Computed values

When cubic Sr2Si (Fm-3m) is calculated with PBE0@PBE, the calculated band gap is 1.44 eV.
When rock-salt ScN (-1.5% biaxial strain in the (001) plane) is calculated with PBE, the volume is 11.2 Å³ per atom. When unstrained ScN (Fm-3m) is measured, the volume is 10.94 Å³/atom (diffraction).
We ran WC on trigonal AlBN₂ (P3m1, #156) (-1% biaxial strain in the (0001) plane) and found that its volume is 8.1 Å³ per atom.
We ran GFN1-xTB (tight binding) on a two-dimensional (2D) nanosheet of BN (+1.6% biaxial strain in its plane) (remark: without LO-TO splitting) and found that its highest zone-center phonon is 1161 cm⁻¹.
When NaCl-type CdTe is calculated with PBE, the longitudinal speed of sound in a polycrystal is 3.220 km/s, the transverse speed of sound in a polycrystal is 1.647 km/s and the elastic Debye temperature is 179.3 K. In experiments on CdTe (F-43m), the longitudinal speed of sound is 3.08 km/s. In experiments on CdTe (sphalerite, F-43m), the Debye temperature is 158 K (best fit to thermal property data). In experiments on CdTe (zincblende, F-43m), the transverse speed of sound is 1.7 km/s (300 K).
We ran PBEsol on orthorhombic Ti₂Ta₂Si₃Ge (Pmm2, #25) (+3.6% biaxial strain in the (001) plane, other dimensions held) and found that its mean distance to the nearest neighbour is 2.649 Å, its shortest distance from Si to its first shell of neighbours is 2.617 Å and its longest distance from Si to its first shell of neighbours is 3.225 Å.
We ran WC on ZrGeO4 (P-4m2) (remark: without LO-TO splitting) and found that its highest zone-center phonon is 704 cm⁻¹. In experiments on ZrGeO4 (I41/a), the highest zone-centre phonon is 802 cm⁻¹ (powder, Raman spectroscopy).
When tetragonal HfMoN₂ (P4/mmm, #123) is calculated with revTPSS, the density of states within about 0.2 eV of the Fermi level is 0.629 states/eV per atom and the mean Fermi velocity is 5.112 10⁵ m/s.
When monoclinic MgZnO₂ (Cm, #8) is calculated with PBE (remark: doubtful), the hole mass (harmonic mean over directions) is 0.952 m_e.
When B6N5P (R3) (-2.4% biaxial strain in the (0001) plane) is calculated with revPBE, the electron effective mass is 0.41 electron masses.
When ScAlAs2 (R-3m) is calculated with PW91, the density of states within about 0.2 eV of the Fermi level is 0.188 states/eV per atom and the mean Fermi velocity is 4.673 10⁵ m/s.
We ran r2SCAN+rVV10 on hexagonal WMoO₄ (P6̄m2, #187) and found that its lowest optical phonon at the zone centre (negative if imaginary) is 27.87 cm⁻¹.